Calculated properties

We ran DFT (r2SCAN) on monoclinic CaBi2TeSe3 in No. 12 and found that its net magnetic moment is 0.0 μB/atom.

When hexagonal indium nitride InN in No. 194 is calculated with DFT (r2SCAN), the theoretical least direct gap is 0.43 eV. Experimentally, InN (P63mc) has a band gap of 0.7 eV (photoluminescence).

We ran r2SCAN+rVV10 on orthorhombic B3AsP2 in No. 44 and found that its density is 3.83 g/cm³, its energy above competing phases is 10 meV/atom and its cohesive energy is 5.21 eV/atom.

When triclinic Sb4B19O2N17Br5F in No. 1 is calculated with r2SCAN+rVV10, the formation energy is -1.3 eV/atom.

We ran PBEsol+DMFT at 600 K with a fixed double counting, paramagnetic on rhombohedral intermetallic Cr4Al in No. 166 (double counting: fixed, bands: pbesol, kelvin: 600) and found that its paramagnet's gap by DMFT is 0.0 eV, its mass enhancement by DMFT is 1.47, its electronic heat capacity coefficient γ by DMFT, per formula unit is 15.3 mJ/(mol K²), its paramagnet's largest lasting local moment along one axis by DMFT is 0.46 μB and its largest instantaneous local moment along one axis by DMFT is 2.15 μB.

When AlO(NO3) in F-43m is calculated with DFT (r2SCAN), the shear modulus is 17 GPa and the Young's modulus is 46 GPa.

When YThCo3 in Immm is calculated with DFT (r2SCAN), the net magnetic moment is 0.6 μB/atom.

We ran DFT (r2SCAN) on Ag3PdGaO4 in P21/m and found that its volume is 13 Å³/atom.

We ran r2SCAN+rVV10 on triclinic GaNbSbO5 in No. 2 and found that its density is 6.10 g/cm³, its energy above competing phases is 49 meV/atom, its cohesive energy is 5.59 eV/atom and its states at Fermi level is 0.02 per eV per atom.

When tetragonal zinc beryllium tungsten nitride Zn2BeWN4 in No. 82 is calculated with hybrid DFT (HSE06), the theoretical band gap is 3.6 eV.

When Al2Nb6O11 in P-3m1 (no spin) is calculated with r2SCAN+U, the density is 5.88 g/cm³.

We ran DFT (r2SCAN) on hexagonal cobalt silicide Co3Si5 in No. 187 and found that its formation energy is -0.2 eV/atom.

We ran DFT (r2SCAN) on tetragonal strontium yttrium aluminum oxide Sr2YAlO5 in No. 123 and found that its volume is 13 Å³/atom.

We ran DFT (r2SCAN) on orthorhombic strontium cadmium hafnium oxide SrCdHf2O6 in No. 26 and found that its formation energy is -3.2 eV/atom.

When LiCd2AuS4 in Cmmm is calculated with DFT (r2SCAN), the theoretical band gap is 0.1 eV.

We ran DFT (r2SCAN) on tetragonal strontium sulfide Sr4S3 in No. 123 and found that its volume is 32 Å³/atom.